First-principles data

Task: estimate the r2SCAN+rVV10 result for graphite (C) (space group P63/mmc) (+0.5% biaxial strain in the (0001) plane).
Answer: volume per atom 8.8 A^3/atom
As measured, unstrained C (P63/mmc) has a volume of 8.82 Å³/atom (diffraction).

Task: estimate the PET-OMat-S (machine-learned potential) result for Zr6GaSn (space group P-6m2) (-3% biaxial strain in the (0001) plane, other dimensions held).
Answer: energy relative to the unstrained structure 31.29 meV/atom and ⟨σ_∥⟩ (tension positive) -8.110 GPa